When ScGa2N3 in P3m1 is calculated with PET-OMat-S (machine-learned potential), the Hill-averaged shear modulus G$_{H}$ is 73.97 GPa, the Young's modulus (Voigt–Reuss–Hill average) is 190.4 GPa, the elastic stiffness constant C$_{11}$ is 261.9 GPa, the elastic stiffness constant C$_{12}$ is 94.48 GPa, the elastic stiffness constant C$_{13}$ is 86.64 GPa and the elastic stiffness constant C$_{33}$ is 279.9 GPa. Experiment gives NbN (Fm-3m) a = 4.388 Å (δ, NaCl type, N-deficient, NbN0.88-NbN0.98) and a density of 8.43 g/cm³ (B1 (NaCl)). We ran GGA-PBE on NbN (niobium(III) nitride) in Fm$\bar{3}$m and found that its lattice parameter a is 4.418 Å, its crystal density is 8.233 g/cm3, its average nearest-neighbor distance is 2.209 Å, its minimum first-shell distance around N is 2.209 Å and its distance from N to its farthest first-shell neighbor is 2.209 Å. We ran PBE+D3(BJ) on In3GaSe3S in P3m1 (+1% biaxial strain in the (0001) plane) and found that its strain perpendicular to the (0001) plane is -0.641 %. When In2 S1 Se1 in P$\bar{3}$m1 (-4.5% biaxial strain in the (0001) plane, other dimensions held) is calculated with HSE06, the calculated lowest direct bandgap is 1.908 eV. We ran r²SCAN on Ge1 O8 Si2 Sn1 in Imm2 (+1% biaxial strain in the (010) plane) and found that its calculated band gap E$_{g}$ is 3.1 eV. We ran LDA on Hf1 Pt1 Si1 in F$\bar{4}$3m and found that its directionally averaged hole effective mass (harmonic mean) is 0.458 m0, its Hill-averaged shear modulus G$_{H}$ is 73.65 GPa, its Young's modulus (Voigt–Reuss–Hill average) is 195.1 GPa, its elastic stiffness constant C$_{11}$ is 258.8 GPa and its elastic stiffness constant C$_{12}$ is 148.7 GPa. We ran GGA-PBEsol on Al4 Ga1 In1 N6 in Cm (-2.25% uniaxial strain along [100]) and found that its calculated lowest direct bandgap is 2.407 eV. We ran MACE-MPA-0 (machine-learned potential) on N8 Ta5 V3 in Fmm2 (+1.12% shear strain between [001] and [100]) and found that its strain energy E$_{s}$ is 0.322 meV/atom and its σ$_{shear}$ is 0.904 GPa. We ran GGA-PBE on Fe3PtNi2 in C2/m and found that its magnetization M is 1.6 μ_B/atom. We ran GGA-PBEsol on Co5Ge2Si3 in P4/mmm and found that its lattice parameter a is 2.750 Å, its c is 14.61 Å, its crystal density is 7.879 g/cm3, its average nearest-neighbor distance is 2.396 Å, its minimum first-shell distance around Co is 2.340 Å and its distance from Co to its farthest first-shell neighbor is 2.750 Å. We ran r²SCAN on Al2 Ba1 in Fd$\bar{3}$m (on the lattice of CaAl2) and found that its average nearest-neighbor distance is 2.986 Å and its average distance from the Ba site to its 16 nearest neighbors is 3.347 Å. We ran GGA-PBE on Ge1 O4 Sn1 in Pnc2 and found that its electron effective mass is 0.16 m0. When Fe6 Ga1 Sb1 in P$\bar{6}$m2 (no spin) is calculated with LDA, the D(E) averaged from about 0.2 eV below to about 0.2 eV above E$_{F}$ is 2.619 states/eV per atom. We ran GGA-PBE on Cd1 Hg1 S1 Te1 in P3m1 and found that its lowest zone-center optical phonon frequency (negative if imaginary) is 20.55 cm^-1. When Al2 Se1 Te1 in R3m is calculated with LDA, the E$_{f}$ is -0.5 eV per atom. When Ba1 Hf1 O6 Sr1 Zr1 in Pmmm is calculated with GGA-PBE, the lowest zone-center optical phonon frequency (negative if imaginary) is -91.56 cm^-1, the mean clamped-ion dielectric constant is 4.616 and the n$_{∞}$ (orientational average) is 2.148. We ran GGA-PBEsol on Hg2Cd2S3Se in P3m1 and found that its lowest zone-center optical phonon frequency (negative if imaginary) is 22.55 cm^-1. When D022 NbAl3 in I4/mmm is calculated with GGA-PBE, the D(E) averaged from about 0.2 eV below to about 0.2 eV above E$_{F}$ is 0.136 states/eV per atom, the direction-averaged ω$_{p}$ is 1.610 eV, the ħω_p,ab is 1.559 eV, the c-axis unscreened plasma energy is 1.707 eV, the direction-averaged resistivity scaling figure of merit (ρ$_{0λ}$) is 72.61 10⁻¹⁶ Ω m² and the basal-plane ρλ is 79.31 10⁻¹⁶ Ω m². As measured, Al0.4Ga0.6Sb (alloy, F-43m) has a band gap of 1.16 eV (300 K, cast ingot, p-type 8.6e17 to 2.8e18 cm-3, optical). When Al2 Ga3 Sb5 in C2 is calculated with HSE06@PBE, the calculated lowest direct bandgap is 1.198 eV. When Mo1 S1 Se1 in P$\bar{6}$m2 is calculated with PBE+D3(BJ), the lattice parameter a is 3.211 Å, the c is 12.41 Å, the crystal density is 6.205 g/cm3 and the average nearest-neighbor distance is 2.464 Å. When Cd1 S2 Zn1 in R3m (-1.6% uniaxial strain along [0001]) is calculated with Stillinger-Weber (force field), the strain energy E$_{s}$ is 2.061 meV/atom and the σ (uniaxial, tension positive) is -1.885 GPa. When SnF$_{2}$ (tin difluoride) in P4$_{2}$/mnm is calculated with GGA-PBE (remark: doubtful: it includes the strain energy of another functional's geometry), the total energy with respect to the P212121 structure is 83.63 meV/atom. We ran GGA-PBEsol on Al1 Ga1 N2 in P3m1 (-3% biaxial strain in the (0001) plane, other dimensions held) and found that its calculated band gap E$_{g}$ is 2.8 eV. When Nb1 Ni8 Ta3 in P3m1 (+3% shear strain between [0001] and [1-100]) is calculated with GGA-PBEsol, the D(E) averaged from about 0.4 eV below to about 0.4 eV above E$_{F}$ is 1.260 states/eV per atom, the strain energy E$_{s}$ is 2.944 meV/atom and the σ$_{shear}$ is 2.509 GPa. As measured, unstrained Au3 Rb3 Sb2 (R-3m) has a volume of 32.49 Å³/atom (diffraction). We ran GGA-PBE on Au3 Rb3 Sb2 in R$\bar{3}$m (-0.75% uniaxial strain along [0001]) and found that its cell volume per atom is 35 Å³ per atom. We ran GGA-PBE on Ca1 Cu2 S4 Zr1 in Pc (+1.2% biaxial strain in the (100) plane) and found that its calculated band gap E$_{g}$ is 0.8 eV. We ran GGA-PBE on Ag1 Co4 Cu3 in I4/mmm (+2.4% uniaxial strain along [001]) and found that its magnetization M is 0.9 μ_B/atom. We ran GGA-PBE on La2Fe3AlSi in P21/c and found that its lattice parameter a is 7.047 Å, its b-axis length is 6.356 Å, its c is 12.67 Å and its β angle of the conventional unit cell is 91.80 degrees. In the lab, unstrained SiO2 (P41212) shows a highest zone-centre phonon of 1196 cm⁻¹ (powder, infrared spectroscopy). When low cristobalite (silicon(IV) oxide) (-2% uniaxial strain along [110]) is calculated with GGA-PBE (remark: without LO-TO splitting), the highest-frequency Γ mode without LO–TO splitting is 1170 cm^-1. We ran SevenNet-0 (machine-learned potential) on Al1 In1 O2 Sn4 in P$\bar{6}$m2 and found that its E$_{f}$ is -0.5 eV per atom. We ran MACE-MPA-0 (machine-learned potential) on Cl1 Hg2 P1 in R3m (remark: without LO-TO splitting) and found that its highest-frequency Γ mode without LO–TO splitting is 272 cm^-1. We ran rev-vdW-DF2 on Ge1 Sb4 Sn1 Te8 in P2/m (-0.75% uniaxial strain along [100]) and found that its distance from Sb to its farthest first-shell neighbor is 3.234 Å and its average Poisson strain is 0.253 %.